Computed values

DFT (PBEsol) run on InScN₂ (space group P4̄m2), (001) biaxial strain, ε = +0.5% finished: computed band gap = 1.25 eV
GW (G0W0@PBE) run on HgBaO₂ (space group R3̄m) finished: computed band gap = 4.17 eV
revPBE run on HfZrC (space group R3m) finished: computed band gap = 0.00 eV
PBEsol+D3 run on GaBP₂ (space group P3m1), (0001) biaxial strain, ε = +2% finished: computed band gap = 0.34 eV
DFT (PBEsol) run on CuPt-ordered AlInP₂ finished: computed band gap = 1.27 eV [experimental value: Al0.5In0.5P (alloy, F-43m): smallest direct gap 2.69 eV (film, 5 K)]
DFT (PBEsol) run on GaIn₂N₃ (space group P3̄m1) finished: computed band gap = 0.45 eV
PBE0@PBE run on YSeH (space group P6̄m2), +2.4% [112̄0] uniaxial strain, lateral dimensions fixed finished: computed band gap = 2.78 eV
GW (G0W0@LDA) run on zinc-blende InP (space group F-43m), +1.5% biaxial strain in the (001) plane, other dimensions held finished: computed band gap = 1.02 eV [experimental value: unstrained InP (sphalerite, F-43m): band gap 1.35 eV (at Γ)]
GW (G0W0@PBE) run on halite (sodium chloride), P = 6 GPa finished: computed band gap = 8.76 eV [experimental value: NaCl (Fm-3m) at ambient pressure: band gap 9.0 eV (approximate value)]
DFT (r2SCAN) run on GaSc₂N₃ (space group I4/mmm) finished: computed band gap = 0.85 eV
HSE06@PBE run on B1 strontium oxide, (001) biaxial strain, ε = -1% finished: computed band gap = 4.98 eV [experimental value: unstrained SrO (Fm-3m): band gap 5.7 eV]
PBEsol+D3 run on α-lithium oxide, P = 3 GPa finished: computed band gap = 5.18 eV [experimental value: Li2O (Fm-3m) at ambient pressure: optical gap 6.6 eV (optical absorption)]
DFT (r2SCAN) run on α-germanium telluride finished: computed band gap = 0.58 eV [experimental value: band gap 0.6 eV (distorted rock salt)]
GW (G0W0@PBEsol) run on rock-salt LiBr (space group Fm-3m) finished: computed band gap = 7.23 eV [experimental value: band gap 7.9 eV]
DFT (PBEsol) run on potassium antimonide (space group P6₃/mmc) finished: computed band gap = 0.42 eV [experimental value: band gap 1.1 eV (hexagonal, Na3As type, n-type)]
DFT (PBE) run on O3-NaRhO2 (space group R-3m) finished: computed band gap = 1.15 eV [experimental value: band gap 1.8 eV (298 K, UV-vis diffuse reflectance)]
PBE0@PBE run on potassium auride oxide (space group Pm3̄m), (001) biaxial strain, ε = -1% finished: computed band gap = 2.57 eV
PBE+D2 run on 3C-silicon carbide (space group F4̄3m) finished: computed band gap = 1.37 eV [experimental value: band gap 2.2 eV (β (cubic, diamond-type))]
HSE06@PBE run on zinc oxide (space group F4̄3m), (111) biaxial strain, ε = +3% finished: computed band gap = 2.27 eV [experimental value: unstrained ZnO (zinc blende, F-43m): band gap 3.27 eV]
DFT (PBEsol) run on CdCNi3 (space group Pm-3m), on the lattice of MgCNi3 finished: computed band gap = 0.00 eV [experimental value: unstrained CdCNi3 (cubic anti-perovskite, Pm-3m): band gap 0 eV (a metal, no gap)]
HSE06@PBE run on Ca₂AsCl (space group R3̄m) finished: computed band gap = 2.13 eV
DFT (PBE) run on rock-salt barium selenide, (001) biaxial strain, ε = -1.5% finished: computed band gap = 1.90 eV [experimental value: unstrained BaSe (Fm-3m): band gap 3.7 eV]
TPSS run on Cd₂CaSb₂ (space group P3̄m1) finished: computed band gap = 0.24 eV
HSE06+D3(BJ) run on cristobalite-type boron arsenate (space group I4̄) finished: computed band gap = 6.39 eV
DFT-LDA run on Al2PAs (space group R3m) finished: computed band gap = 1.24 eV
GW (G0W0@PBEsol) run on B1 magnesium sulfide finished: computed band gap = 4.17 eV
DFT (r2SCAN) run on zinc-blende beryllium selenide finished: computed band gap = 3.13 eV [experimental value: band gap 4.3 eV (adamantine, 300 K)]
DFT (r2SCAN) run on rock-salt niobium carbide (space group Fm3̄m), (111) biaxial strain, ε = -0.8% finished: computed band gap = 0.00 eV [experimental value: unstrained NbC (Fm-3m): band gap 0 eV (a metal, no gap)]
PBE0@PBE run on beta-lithium antimonide, P = 4.5 GPa finished: computed band gap = 1.90 eV [experimental value: Li3Sb (β, Fm-3m) at ambient pressure: band gap 1.25 eV]
GW (G0W0@PBE) run on tetragonal platinum(II) sulfide finished: computed band gap = 1.09 eV [experimental value: band gap 0.64 eV (thermal gap)]
DFT (r2SCAN) run on Li3Ca (space group Pm-3m) finished: computed band gap = 0.00 eV
PW91 run on Ir3Sn2S2 (space group R-3m) finished: computed band gap = 0.00 eV